First-principles data

- M'-type LuTaO₄: r2SCAN electronic permittivity 4.40, lowest optical vibration at Γ 93 cm⁻¹, highest vibration at Γ, with the longitudinal shift 829 cm⁻¹; vs lab value: electronic permittivity 4.18 (M'-type fergusonite, P2/a, ceramic, 300 K, infrared reflectivity fit)
- Mg₃In₂B₂ (P6̄m2): r2SCAN volume 16.8 Å³ per atom
- LiIn₄F₅ (I4/m): DD-r2SCANH with spin-orbit coupling excess of the least direct gap over the band gap by DD-r2SCANH 0.04 eV
- ThBe₂H₂ (P3̄m1): PBEsol resistivity at 300 K of a square wire 8 nm wide 36.5 μΩ cm
- Hg₂GeS₄ (I4̄2m): r2SCAN density 5.61 g/cm³, cohesive energy 2.67 eV/atom
- K3AlSb2 (Ibam): r2SCAN+rVV10 computed band gap 1.24 eV
- Ca2YCd2 (P4/mbm): r2SCAN density 4.31 g/cm³, energy above competing phases 99 meV/atom, cohesive energy 2.31 eV/atom, states at Fermi level 1.04 per eV per atom
- Mo3Si4 (I4/mmm): PBEsol magnetic moment 0.00 μB per atom
- AcAlO3 (Pm-3m): HSE06 volume 11.4 Å³ per atom
- CsBrCl₄ (P1̄): r2SCAN+rVV10 with independent particles and HSE06's gap, where absorption reaches 1 per μm (remark: by direct transitions alone, 0.26 eV above the indirect gap) photon energy at which absorption reaches 1 per μm 3.91 eV
- KCu₂GaS₃ (Ama2): r2SCAN formation energy -0.71 eV per atom
- CuSc3SiS7 (P63): r2SCAN density 3.41 g/cm³, energy above competing phases 89 meV/atom, cohesive energy 4.96 eV/atom